Ce2N2Se (space group P-3m1) (-3% biaxial strain in the (0001) plane) was studied in r²SCAN+rVV10+SOC, where its strain energy equals 26.37 meV per atom and its average in-plane stress (tensile positive) equals -8.092 GPa.
Within DFT (LDA), PbK2GeBr6 (space group No. 146) (remark: doubtful: it relaxed to a cell whose proportions differ from the given one's by over 8%) is found to have a Debye temperature Θ_D from the average sound velocity of 129.0 K.
In2GaAs2Bi (space group Cm) was studied in hybrid DFT (HSE06), where its theoretical band gap E_g equals 0.00 eV.
Within DFT (r2SCAN), GaAlBiSb (space group Cc) (remark: doubtful: the gap is so narrow that the bands may be inverted) is found to have a direction-averaged hole mass m_h (harmonic mean) of 0.038 m₀.
Within DFT (r2SCAN), ZrSi3C4 (space group R3m) is found to have an electron effective mass m* of 0.59 m₀.
Cu5Au (space group No. 189) was studied in DFT-PBEsol, where its formation energy equals 0.00 eV atom⁻¹.
rock-salt MgSe (space group Fm-3m) (at 1.5 GPa) was studied in PBE0, where its theoretical band gap E_g equals 3.41 eV. In the lab, MgSe (zinc blende, F-43m) at ambient pressure shows a band gap of 4.05 eV (300 K).
ZrVBr6 (space group P-31m) (at 4.5 GPa) was studied in r²SCAN+D3(BJ)-ATM, where its magnetization M equals 0.00 μB/atom.
Within r²SCAN+SOC, CsRbGeF4Br2 (space group I-4m2) is found to have an electron effective mass m* of 0.63 m₀.
Within DFT-PBEsol, ordered Rb0.5Cs0.5Ag2P (space group No. 119) is found to have a theoretical band gap E_g of 0.88 eV.
RbAs (space group Cmcm) was studied in HSE03, where its theoretical band gap E_g equals 0.00 eV.
Within DFT-PBEsol, Zn4AgHf (space group No. 123) is found to have a frequency of the lowest Γ-point optical mode (negative values denote imaginary frequencies) of 74.32 cm-1, a basal-plane resistivity due to electron-phonon scattering at 300 K of 12.02 μΩ-cm, a ρ_ph(300 K) along c of 27.04 μΩ-cm, an electron-phonon coupling parameter of 0.389 and a mean free path of electrons at 300 K of 8.089 nm.
SnK2H6 (space group No. 164) was studied in AFQMC, where its crystal binding energy relative to isolated atoms equals 2.160 eV atom⁻¹.
Within DFT-PBEsol, PtMnH6 (space group No. 148) is found to have a C44 of 17.43 GPa, a highest Gamma-point phonon wavenumber of the calculated cell of 2023 cm-1, a maximum site-projected spin moment of 3.658 μB, a Voigt-Reuss-Hill Poisson ratio ν_VRH of 0.300, an isotropic aggregate V_P of 3.111 km s⁻¹ and a S-wave velocity of the polycrystalline material of 1.663 km s⁻¹.
AgKPo (space group No. 129) was studied in DFT (LDA), where its formation energy equals -0.48 eV atom⁻¹.
Within vdW-DF-cx, Pd3B (space group No. 182) is found to have an atomic volume of 13.1 Å³ per atom. In the lab, Pd3B (Pnma) shows a volume of 12.49 Å³/atom (diffraction).
InRh2Fe (space group No. 123) (-3% uniaxial deformation along [100]) was studied in r²SCAN+rVV10, where its atomic volume equals 14.7 Å³ per atom.
Within DFT (r2SCAN), Sb2Te3 (space group No. 11) (remark: doubtful: the gap is so narrow that the bands may be inverted) is found to have an electron effective mass m* of 0.11 m₀.
Hf4Co (space group I4/m) (at 6 GPa) was studied in DFT (r2SCAN), where its unit-cell parameter a equals 7.585 Å, its lattice parameter c equals 3.216 Å, its mass density equals 13.88 g cm⁻³, its nearest-neighbor distance averaged over all atoms equals 2.700 Å and its mean bond length between the Co site and its 8 nearest neighbours equals 2.700 Å.
CuAg2Sn (space group I4/mmm) was studied in DFT-PBEsol (remark: doubtful), where its mean magnitude of the group velocity on the Fermi surface equals 10.07 10⁵ m/s.
Within DFT (LDA), VCo3Se4 (space group P-43m) is found to have an atomic volume of 17.4 Å³ per atom.
AlInCaGe2 (space group No. 156) was studied in PET-OMAD-S (machine-learned potential), where its frequency of the lowest Γ-point optical mode (negative values denote imaginary frequencies) equals 65.29 cm-1.
Within hybrid DFT (HSE06), AlGa2PAs2 (space group I-4m2) (+1% uniaxial strain along [100]) is found to have a theoretical band gap E_g of 2.06 eV.
Within SevenNet-l3i5 (machine-learned potential), ordered SnS0.2Se0.8 (space group No. 139) is found to have a bulk modulus B_0 of 50 GPa.